Simulation summary

r2SCAN meta-GGA run on calcium zirconium selenide (Ca6ZrSe8) (#225) finished: volume = 27 Å³/atom
r2SCAN meta-GGA run on Sc2Rh3In intermetallic (#164) finished: volume = 16 Å³/atom
r2SCAN meta-GGA run on PrAuCd intermetallic (#189) finished: volume = 24 Å³/atom
r2SCAN+rVV10 run on LiInS2 (lithium thioindate) (#33) finished: volume = 23 Å³/atom; vs observed: volume 22.43 Å³/atom (diffraction)
r2SCAN meta-GGA run on Hf6NiGa2 (P-62m) finished: volume = 19 Å³/atom
HSE06 hybrid DFT run on Sb2O9S2 (#92) finished: volume = 16 Å³/atom; vs observed: volume 14.23 Å³/atom (diffraction)
r2SCAN meta-GGA run on AlMoB MAB phase finished: volume = 12 Å³/atom; vs observed: volume 11.61 Å³/atom (diffraction)
r2SCAN meta-GGA run on niobium gallium carbide (Nb3GaC2) (#194) finished: volume = 13 Å³/atom
r2SCAN meta-GGA run on Ca2LaN (I4/mmm) finished: volume = 28 Å³/atom
r2SCAN meta-GGA run on CuMg2AlSe4 (I-4) finished: volume = 24 Å³/atom
r2SCAN meta-GGA run on silver gallium aluminum oxide (Ag2GaAlO4) (#164) finished: volume = 12 Å³/atom
r2SCANh run on silver indium gallium oxide (Ag2InGaO4) (#164) finished: volume = 13 Å³/atom
r2SCAN+rVV10 run on rhodplumsite (Pb2Rh3S2) finished: volume = 19 Å³/atom
r2SCAN+U run on γ-sodium ferrite finished: volume = 14 Å³/atom; vs observed: NaFeO2 (Pna21): volume 13.60 Å³/atom (diffraction)
r2SCAN+rVV10 run on Sr2OI2 (#72) finished: volume = 31 Å³/atom; vs observed: volume 31.09 Å³/atom (173 K, diffraction)
r2SCAN meta-GGA run on magnesium bismuth nitride (Mg2BiN) (#166) finished: volume = 18 Å³/atom
r2SCAN meta-GGA run on sodium vanadium oxide (Na5VO5) (#57) finished: volume = 14 Å³/atom
r2SCAN meta-GGA run on Hg5Se4S (#160) finished: volume = 29 Å³/atom
HSE06 hybrid DFT run on bismuth gold oxide (BiAuO2) (#11) finished: volume = 18 Å³/atom
HSE06 hybrid DFT run on CdV2O6 (cadmium metavanadate) (#12) finished: volume = 14 Å³/atom; vs observed: volume 12.01 Å³/atom (diffraction)
optB88-vdW run on B2 cobalt aluminide (#221) finished: volume = 12 Å³/atom
r2SCAN meta-GGA run on Pd4InGe (Pnma) finished: volume = 16 Å³/atom
r2SCAN meta-GGA run on La3Mg7Ir4 intermetallic (#12) finished: volume = 22 Å³/atom
r2SCAN meta-GGA run on Ca2Nb2O7 (P-31m) finished: volume = 19 Å³/atom; vs observed: Ca2Nb2O7 (Pna21): volume 12.72 Å³/atom (diffraction)
r2SCAN+U run on LaCr3(BO3)4 (lanthanum chromium borate) (#155) finished: volume = 10 Å³/atom
r2SCAN+U run on potassium nickel fluoride (K2Ni3F8) (#12) finished: volume = 15 Å³/atom
vdW-DF3-opt2 run on Rh2Sn intermetallic (#62) finished: volume = 16 Å³/atom; vs observed: volume 15.94 Å³/atom (diffraction)
r2SCAN meta-GGA run on CsAu2Sn2 intermetallic (#12) finished: volume = 33 Å³/atom
HSE06+D3 run on bismuth aluminum sulfide (Bi4Al2S9) (#165) finished: volume = 23 Å³/atom
r2SCAN+rVV10 run on strontium zinc selenide (SrZnSe2) (#38), no spin finished: volume = 26 Å³/atom
optB86b-vdW run on ilmenite-type calcium stannate finished: volume = 13 Å³/atom; vs observed: volume 13.29 Å³/atom (diffraction)
r2SCAN+rVV10 run on barium palladium sulfide (BaPdS2) (#63) finished: volume = 25 Å³/atom